| Crystal | Symmetry | Case | Theory | Remark | Result | observed |
|---|---|---|---|---|---|---|
| WMo$_{3}$Se$_{8}$ | No. 25 | - | GFN1-xTB (tight binding) | doubtful: it relaxed to a cell whose proportions differ from the given one's by over 8% | mean atomic volume 19.7 Å^3/atom | - |
| WS$_{2}$ | No. 14 | uniaxial ε_[001] = -3%, ε$_{⊥}$ = 0 | AM05 | - | calculated E$_{gap}$ 0.00 eV | WS2 (layered van der Waals crystal, P63/mmc): band gap = 1.4 eV (300 K, ionic liquid-gated ambipolar transistor transfer curves) |
| Ta2O5 | Pmmn | +2.25% biaxial strain in the (001) plane | PBEsol | - | m$_{e}$* 0.42 mₑ | - |
| Zr5AgSb3 | P63/mcm | -0.8% uniaxial strain along [11-20] | PBE | - | cell length c 5.906 angstrom; mass density 7.965 g/cm3; average nearest-neighbor distance ⟨d$_{NN}$⟩ 2.907 angstrom; minimum first-shell distance around Sb 2.952 angstrom; longest Sb bond length in the first coordination shell 3.105 angstrom; average transverse strain 0.203 % | - |
| BiTaSe$_{4}$ | No. 187 | +3% biaxial (0001) strain at constant perpendicular cell length | PBE+D3(BJ) | - | calculated E$_{gap}$ 0.00 eV | - |
| Zn$_{2}$SnSiO$_{6}$ | No. 146 | - | rigid-ion Morse (force field) | - | VRH shear modulus G 67.76 GPa; isotropic Young's modulus in the Voigt–Reuss–Hill (VRH) scheme 178.0 GPa; elastic stiffness coefficient c$_{11}$ 325.7 GPa; elastic stiffness coefficient c$_{12}$ 140.6 GPa; elastic stiffness coefficient c$_{13}$ 67.83 GPa; elastic stiffness coefficient c$_{33}$ 255.9 GPa | - |
| GeHf$_{3}$C$_{3}$Sn | No. 156 | - | PET-OMat-S (machine-learned potential) | - | ΔH$_{f}$ 0.10 eV per atom | - |
| Ti$_{4}$Fe$_{2}$O | No. 12 | +1.5% (001) biaxial strain | PBE | doubtful | mean atomic volume 13.5 Å^3/atom | unstrained Ti4Fe2O (Fd-3m): volume = 12.82 Å³/atom (diffraction) |
| Sc$_{5}$AlN$_{6}$ | No. 12 | - | PBEsol | - | Al-site bond length averaged over the 6 nearest neighbours 2.150 angstrom | - |
| ZnCTe2 | R3m | on the lattice of HgCTe2 | LDA | - | calculated E$_{gap}$ 0.00 eV | - |
| Sc | No. 229 | - | PBE | - | DOS within ~0.2 eV of E$_{F}$ 2.561 states/eV per atom; average v$_{F}$ 2.262 10⁵ m/s | - |
| LaLuAl2O6 | Pm | - | r²SCAN | - | m$_{e}$* 0.57 mₑ | - |